Simulation summary

PBE0@PBE gives Sn3GeO8 (C2/m) a computed E_g (direct) of 3.404 eV.

PET-MAD-S 1.6 (machine-learned potential) predicts that Ag2FCl (P4/mmm) (remark: without LO-TO splitting) has an ω_max(Γ) of 254 1/cm.

rigid-ion Morse (force field) predicts that ZrGeO4 (Pmma) has a cell volume per atom of 12 Å³ per atom. Measurements on ZrGeO4 (I41/a) find a volume of 10.41 Å³/atom (diffraction).

PBEsol gives GaN a single-crystal elastic constant C33 of 383.4 GPa, a single-crystal elastic constant C44 of 92.10 GPa, an isotropic Poisson ratio (VRH) of 0.259, an empirically predicted hardness H_V of 16.34 GPa, a polycrystalline longitudinal sound velocity of 7.372 km s⁻¹ and an isotropic aggregate V_S of 4.205 km s⁻¹. When it is measured, the C33 is 393.8 GPa (wurtzite, 0 K, through-thickness acoustic resonance), the C44 is 105 GPa (298 K), the Poisson's ratio is 0.255 (isotropic average of measured elastic constants), the Vickers hardness is 12 GPa, the longitudinal speed of sound is 8 km/s (wurtzite) and the transverse speed of sound is 4.44 km/s (from the single-crystal elastic constants).

PW91 gives PtAl2 (I4/mmm) (remark: without LO-TO splitting) an ω_max(Γ) of 432 1/cm.

LDA gives S (Pm-3m) a cell volume per atom of 16 Å³ per atom. Measurements on S (Fddd) find a volume of 25.76 Å³/atom (298 K, diffraction).

PBEsol gives ZrMoN2 (P-6m2) ((0001) biaxial strain, ε = +1%) (remark: without LO-TO splitting) an ω_max(Γ) of 587 1/cm.

HSE06@PBE gives SnGe5N8 (R-3m) a computed E_g (direct) of 2.165 eV.

PBE predicts that TiTa5Ru6 (P2/m) (at 12 gigapascals) has a density of states within about 0.4 eV of the Fermi energy of 0.599 states/eV per atom.

PBE predicts that hexagonal La2O3 (P-3m1) (-2.4% (0001) biaxial strain, out-of-plane dimension fixed) has a computed band gap of 4.0 eV. Experiment gives unstrained La2O3 (P-3m1) a band gap of 6.0 eV.

r2SCAN gives Ti2PtNiSi4 (Pm) (+1.6% biaxial strain in the (001) plane) a density of states within about 0.2 eV of the Fermi energy of 0.325 states/eV per atom.

PBE gives Hf2Si3C5 (R3m) ((0001) biaxial strain, ε = +1%) an out-of-plane strain normal to (0001) of -0.548 %.

r2SCAN+rVV10 predicts that LaGaSc2O6 (R3) has a ΔH_f of -3.4 eV atom⁻¹.

PBEsol gives InAlNAs (R3m) a density of states within about 0.2 eV of the Fermi energy of 0.099 states/eV per atom.

r2SCAN gives a sheet of WSSe (+2.4% biaxial strain in its plane) (remark: without LO-TO splitting) an ω_max(Γ) of 408 1/cm.

r2SCAN predicts that thortveitite-type In2Si2O7 has a computed band gap of 3.3 eV.

PBEsol gives Zr4Nb2CN5 (Pm) ((100) biaxial strain, ε = -2%) a computed band gap of 0.0 eV.

rigid-ion Morse (force field) predicts that LiNbO3-type MgTiO3 (R3c) has a bulk modulus B of 195 GPa. Measurements on MgTiO3 (R-3) find a bulk modulus of 161 GPa (single crystal, high-pressure single-crystal X-ray diffraction).

r2SCAN+D3(BJ) predicts that Hg2NBr (R3m) (remark: doubtful: it includes the strain energy of another functional's geometry) has a ΔH_f of 0.4 eV atom⁻¹. As measured, Hg2NBr (phase not stated) has a formation enthalpy of 15 kcal/mol.

PBE predicts that VReS4 (P-3m1) ((0001) biaxial strain, ε = +1.5%) has a density of states within about 0.4 eV of the Fermi energy of 0.690 states/eV per atom, a spin polarisation of the electronic states near the Fermi level of -7.55 % and a maximum local spin moment of 0.527 μB.

WC predicts that SbB7N8 (Cm) (remark: doubtful) has a density of states within about 0.4 eV of the Fermi energy of 0.048 states/eV per atom.

PBEsol gives SnGeO4 (Cmmm) (remark: without LO-TO splitting) an ω_max(Γ) of 773 1/cm.

PBEsol predicts that SiGe (P3m1) has an a-axis length of 3.929 Å, a c-axis length of 9.627 Å, a density of 3.898 g/cm³, an average nearest-neighbor distance of 2.397 Å, a smallest first-neighbour distance of silicon of 2.387 Å and a longest Si bond length in the first coordination shell of 2.415 Å.

SevenNet-0 (machine-learned potential) gives tetrataenite (FeNi) a ΔH_f of -0.1 eV atom⁻¹.